First-principles data

intermetallic Zr$_5$AlPb$_2$ (I4/mcm) | DFT-PBEsol | theoretical bandgap energy 0.00 eV
intermetallic BaMgAu$_2$Zn (I-4m2) | hybrid DFT (HSE06) | theoretical bandgap energy 0.00 eV
beryllium cadmium telluride (BeCd$_4$Te$_5$) (Imm2), (100)-oriented surface, 8.9 Å thick film | mBEEF | theoretical bandgap energy 2.01 eV
SrAg2Te2 (P-3m1), (10-11) surface, 3.5 Å film | hybrid DFT (HSE06) | theoretical bandgap energy 1.75 eV
Ir (iridium) (P6$_3$/mmc), (0001)-oriented surface, 15.5 Å thick film | DFT-PBEsol | theoretical bandgap energy 0.00 eV [experiment: bulk Ir (fcc, Fm-3m): band gap 0 eV (a metal, no gap)]
strontium iron ruthenium oxide (SrFeRuO$_6$) (P312) | PBEsol+DMFT | theoretical bandgap energy 0.69 eV
lithium copper tantalum selenide (LiCu$_2$TaSe$_4$) (P-42m) | hybrid DFT (HSE06) | theoretical bandgap energy 2.45 eV
intermetallic Nb$_4$W$_3$ (R-3m), (0001)-oriented surface, 6.5 Å thick film | hybrid DFT (HSE06) | theoretical bandgap energy 0.00 eV
NbReS4 (P-1), sheet, 1 layer | r2SCAN+D3(BJ) | theoretical bandgap energy 0.19 eV [experiment: NbReS4 (alloy, P-6m2): optical gap 1.03 eV (1 layer, FTIR absorption onset)]
scandium silver selenide (ScAgSe$_2$) (P-3m1) | DFT (LDA) | theoretical bandgap energy 0.52 eV
ordered In$_{0.25}$Al$_{0.75}$P (Cm), (010)-oriented surface, 7.9 Å thick film | hybrid DFT (HSE06) | theoretical bandgap energy 2.63 eV
Ba3Pd3Cu (C2/m), (001) surface, 14.9 Å film | DFT-PBEsol | theoretical bandgap energy 0.00 eV
intermetallic BaAg$_2$Al (R-3m) | optB88-vdW | theoretical bandgap energy 0.00 eV
ZrRb$_2$Cl$_4$Br$_2$ (C2/m), (010)-oriented surface, 3.6 Å thick film | DFT (r2SCAN) | theoretical bandgap energy 3.76 eV [experiment: bulk ZrRb2Cl4Br2 (alloy, Fm-3m): optical gap 3.78 eV (optical band gap)]
Nb2WCrC2 (P4mm) | hybrid DFT (HSE06) | theoretical bandgap energy 0.00 eV
CoAl3 (P63/mmc), (0001) surface, 15.0 Å film | r2SCAN+rVV10 | theoretical bandgap energy 0.00 eV